DFT results

Formula & Symmetry & System & Functional & Remark & Result & measured \\
\hline
GaGe2Sb & I-42d & (114) surface & r²SCAN+rVV10 & - & surface energy 0.9 J m-2 & - \\
TiP3N6 & P2_12_12 & - & r²SCAN+rVV10 & - & maximum local magnetic moment 0.67 Bohr magnetons; magnetization 0.00 T; magnetic energy difference ΔE = E_other − E_FM (lowest-energy other order) -2 meV per magnetic atom & - \\
TiMoSi2 & Pnma & - & r2SCAN meta-GGA & - & ρ 5.80 g/cm³; formation energy with respect to competing phases 186 meV atom⁻¹; cohesive energy E_c 5.37 eV per atom; density of states at the Fermi level 0.56 per eV per atom & - \\
Si2O3F2 & P321 & - & r2SCAN meta-GGA & - & incompressibility 15 GPa & - \\
Mn4TiTc3O12 (01-15) & R3c & - & r²SCAN+U & may be polar & surface energy 1.5 J m-2 & - \\
calcite-type SrCO3 & R-3c & - & r2SCAN meta-GGA & - & shear modulus μ 22 GPa; Young's modulus (Y) 59 GPa & SrCO3 (strontianite (aragonite type), Pnma): shear modulus = 32 GPa (single crystal, 298 K, aggregate from single-crystal stiffnesses, Brillouin spectroscopy) \\
PdSeO3 (palladium selenite) & P2_1/m & - & r²SCAN+rVV10 & - & average volume per atom 15 Å³/atom & volume = 15.14 Å³/atom (193 K, diffraction) \\
PmP2O6Br & C2/m & - & r²SCAN+rVV10 & - & average volume per atom 15 Å³/atom & - \\
CaRu2Se5 & Cmc2_1 & - & r2SCAN meta-GGA & - & E_f -0.9 eV per atom & - \\
MgAgSb (magnesium silver antimonide) & F-43m & - & r²SCAN+rVV10 & - & shear modulus μ 22 GPa; Young's modulus (Y) 59 GPa & MgAgSb (I-4c2): Young's modulus = 55 GPa (polycrystal, nanostructure, indentation) \\
Ba2HfO4 & I4/mmm & - & the RPA on formation and cohesion (on r²SCAN's orbitals) & - & RPA-calculated E_form -3.45 eV per atom; RPA atomization energy per atom 6.27 eV per atom & - \\
Mn2VI6 & Pnnm & - & r²SCAN+U+rVV10 & - & maximum local magnetic moment 4.60 Bohr magnetons; magnetization 0.00 T; magnetic energy difference ΔE = E_other − E_FM (lowest-energy other order) -9 meV per magnetic atom & - \\